Calculated properties

| crystal | space group | method | calculated energy gap [eV] | observed |
|---|---|---|---|---|
| ordered In0.5Ga0.5N | I-42d | HSE06 | 1.50 | In0.5Ga0.5N (alloy, wurtzite, P63mc): band gap = 1.75 eV (film, 295 K, optical absorption) |